Simulation summary

At the r²SCAN level, cubic double perovskite strontium aluminum niobate (+1.6% uniaxial strain along [110], other dimensions held) shows a static ε$_r$ of 28.3. Experiment gives unstrained Sr2AlNbO6 (Fm-3m) a static permittivity of 18.7 (polycrystal, 90 K, capacitance bridge). At the SevenNet-0 (machine-learned potential) level, Ba2SrGa2AsP3 (Cm) shows a lowest optical-branch frequency at the BZ center (negative for an imaginary mode) of 48.27 cm⁻¹. At the GGA-PBEsol level, CdZn$_3$Hg$_2$S$_5$Se (Cm, No. 8) (+3.6% biaxial strain in the (001) plane) shows an E$_{strain}$ of 19.78 meV/atom and a mean in-plane stress σ$_∥$ (positive = tensile) of 3.839 GPa. At the r²SCAN level, Sc$_2$SbTe (P$\bar{6}$m2, No. 187) shows an average volume per atom of 25.9 Å³ per atom. According to LDA, AlAgSeS (P3m1, No. 156) has an average volume per atom of 18.9 Å³ per atom. According to SevenNet-l3i5 (machine-learned potential), intermetallic WPt$_2$Ni (I4/mmm, No. 139) has an average volume per atom of 14.6 Å³ per atom. At the GGA-PBEsol level, the hafnium tin oxide Hf$_2$Sn$_2$O (P4/mmm, No. 123) shows a theoretical bandgap of 0.00 eV. According to GGA-PBEsol, the niobium molybdenum oxide Nb$_2$MoO$_8$ (Cm, No. 8) has a mean high-frequency relative permittivity of 5.980 and a mean long-wavelength refractive index of 2.445. At the PET-MAD-S 1.6 (machine-learned potential) level, intermetallic HfFeIrIn (F$\bar{4}$3m, No. 216) shows an average volume per atom of 15.9 Å³ per atom. According to HSE, intermetallic TiAl$_2$ (P2/m, No. 10) (remark: doubtful: it includes the strain energy of another functional's geometry) has an E$_f$ of -0.36 eV per atom. At the r²SCAN level, CdHgC$_4$N$_4$Se$_2$S$_2$ (C2, No. 5) shows a mean high-frequency relative permittivity of 3.491 and a mean long-wavelength refractive index of 1.869. According to PET-OMAD-S (machine-learned potential), A15 Mo$_3$Sn (Pm$\bar{3}$n, No. 223) has a VRH shear modulus G of 113.3 GPa, a Hill-averaged Young's modulus of 290.8 GPa, an elastic tensor component C$_{11}$ of 430.5 GPa, an elastic tensor component C$_{12}$ of 120.2 GPa, an elastic tensor component C$_{44}$ of 91.58 GPa and a highest Γ-point phonon frequency of the simulation cell of 250.4 cm⁻¹. At the r²SCAN+D3(BJ) level, CsRbK$_2$Zn$_2$O$_4$ (Amm2, No. 38) shows a highest Γ-point phonon frequency of the simulation cell of 783.3 cm⁻¹ and an E$_{mix}$ (ref. RbKZnO$_2$ and CsKZnO$_2$, both I4mm) of 3.571 meV/atom. At the GGA-PBEsol level, potassium aurate (KAuO$_2$) (Cmcm, No. 63) shows an E$_f$ of -0.87 eV per atom. At the r²SCAN level, intermetallic MnFe$_2$Pt$_3$ (P4/mmm, No. 123) (remark: not the ground state) shows an average volume per atom of 14.5 Å³ per atom. At the r²SCAN level, MgYAuGa (F-43m) (+2% uniaxial strain along [110]) shows a density of 7.692 g/cm^3, a ⟨d$_{NN}$⟩ of 2.956 Å, a minimum distance from Y to its nearest neighbors of 2.974 Å, a maximum first-shell bond length around yttrium of 3.000 Å and an average lateral strain of -0.599 %. At the vdW-DF-cx level, monoclinic ordered Pb2SnSe0.5S0.5Te2 (Cm) (remark: doubtful: it includes the strain energy of another functional's geometry) shows an E$_{mix}$ (ref. Pb$_2$SnSeTe$_2$ and Pb$_2$SnSTe$_2$, both P3m1) of 0.895 meV/atom. At the r²SCAN level, CsRbYInO4 (P2/m) shows a mean distance between the yttrium site and the 6 closest atoms of 2.311 Å. At the HSE level, the calcium cadmium bismuth antimonide Ca$_3$Cd$_6$BiSb$_2$ (C2/m, No. 12) shows an average volume per atom of 25.9 Å³ per atom. According to r²SCAN+D3(BJ), 3R-tantalum diselenide (+3% shear strain between [1-100] and [11-20]) has a lowest optical-branch frequency at the BZ center (negative for an imaginary mode) of 140.0 cm⁻¹. According to r²SCAN+SOC, intermetallic Ti$_3$WAl$_2$ (P4/mmm, No. 123) has an average volume per atom of 16.1 Å³ per atom. According to HSE, InAlAsSb (Pmm2, No. 25) (-1.2% uniaxial strain along [010]) has a theoretical minimum vertical band gap of 0.820 eV. According to optB86b-vdW, LaLuSbTe (R3m, No. 160) has an E$_f$ of -1.30 eV per atom. According to HSE, intermetallic CsNa$_2$Bi (Pmmn, No. 59) (at 1.5 GPa) (remark: doubtful: the result may have an error that comes from the set-up or the analysis; without LO-TO splitting) has a highest optical phonon frequency at Γ of 135 cm⁻¹. According to AM05, the barium calcium zinc silicide BaCaZn$_2$Si$_2$ (P$\bar{3}$m1, No. 164) has an E$_f$ of -0.41 eV per atom. At the GGA-PBEsol level, Ba2Sr2Pd (P4/mmm) shows an average volume per atom of 45.8 Å³ per atom. According to AM05, intermetallic ScZnIn$_2$ (P4/mmm, No. 123) has an electronic DOS in a window of about ±0.2 eV centered on the Fermi energy of 0.329 states/eV per atom and a Fermi-surface average of v$_F$ of 7.727 10⁵ m/s. At the GGA-PBEsol level, the lanthanum zirconium nitride LaZr$_3$N$_4$ (Cmmm, No. 65) shows an electrical resistivity at 300 K of 18.4 μΩ·cm. At the GGA-PBEsol level, trigonal MoTa5CN5 (P3m1) shows a compression modulus of 353 GPa. According to r²SCAN, CaMgSF$_2$ (P4mm, No. 99) has an E$_f$ of -3.22 eV per atom. According to GGA-PBEsol, TiSi5C6 (R3) has a compression modulus of 208 GPa. At the HSE level, Fe$_6$SiGe$_2$ (P$\bar{6}$2m, No. 189) shows a theoretical bandgap of 0.00 eV.